Calculated properties

We ran r²SCAN on an As dopant on a S site (site 1 of 2) in a sheet of Hf$_3$S$_5$Se (20% As doping) (remark: doubtful) and found that its work function Φ is 6.42 eV.
We ran PBE on the (11-20) NiPd surface in P-6m2, no. 187 (slab thickness = 6.8 Å) and found that its work function Φ is 4.58 eV.
When the (11-20) surface of AgAl in R-3m (7.4 Å film) is calculated with PBE, the work function Φ is 4.36 eV.
We ran PBE+D3(BJ) on an atomically thin sheet of 1T-Te$_2$Ti in P-3m1, no. 164 (number of layers: 1) and found that its work function Φ is 4.77 eV. Experiment gives Te2Ti (1T-CdI2 type, P-3m1) a work function of 5.5 eV ((001) face, very-low-energy electron diffraction).
When the (0 0 1) BCo surface in Pnma, no. 62 (slab thickness = 7.8 Å) is calculated with PBEsol, the work function Φ is 5.19 eV.
When an atomically thin sheet of GeIn$_2$Te$_4$ in R-3m, no. 166 (2-layer-thick film) is calculated with r²SCAN+rVV10, the work function Φ is 5.33 eV.
We ran PBEsol on the (0 0 1) Co$_2$GeSi surface in P2$_1$, no. 4 (slab thickness = 13.7 Å) and found that its work function Φ is 4.58 eV.
We ran PBE on the (1 1 0) rock-salt NSc surface (slab thickness = 8.0 Å) and found that its work function Φ is 3.17 eV.
When the (1 1 0) B2 LaMg surface in Pm-3m, no. 221 (slab thickness = 11.2 Å) is calculated with r²SCAN, the work function Φ is 3.14 eV.
We ran PBEsol on the (0 1 0) CHfN$_2$Ti$_2$ surface in Imm2, no. 44 (slab thickness = 6.5 Å) and found that its work function Φ is 3.09 eV.
We ran r²SCAN on a (110) thin film of Au$_2$InSc (roughly 7 angstroms thick) and found that its work function Φ is 4.19 eV.
We ran LDA on the (0001) omega-Zr surface in P6/mmm, no. 191 (slab thickness = 14.7 Å) and found that its work function Φ is 3.68 eV. As measured, Zr (P63/mmc) has a work function of 4.05 eV (thermionic).